First-principles data

crystal  symmetry  expt.  theory  calculated bandgap [eV]
titanium iridium germanide TiIrGe  F-43m, #216  TiIrGe (Pnma): band gap = 0 eV (a metal, no gap)  HSEsol  0.00